Computed values

crystal	symmetry	observed	theory	bulk modulus B [GPa]
FeNi5Rh2	I4/mmm	-	r2SCAN	221
MgCdTeS	No. 139	-	r2SCAN	24
Ac3Mg3Ni2Zn	No. 189	-	PBEsol	52
Pt6Cu2Zn	No. 162	-	r2SCAN	231
GdNbO4	C2/c	bulk modulus = 164 GPa (powder, high-pressure X-ray diffraction)	r2SCAN	144
K4Hf3Ti9N16	P1	-	r2SCAN	165
CsCd2F5·2H2O	No. 71	-	r2SCAN+rVV10	63
Be4PoSe3	No. 121	-	r2SCAN+rVV10	72
CaSc8SiS10	No. 2	-	r2SCAN	72
La2Hf3N6	No. 12	-	r2SCAN	171
Y2Pd2O5	No. 84	-	r2SCAN	158
Co4Ge3As	No. 146	-	r2SCAN	131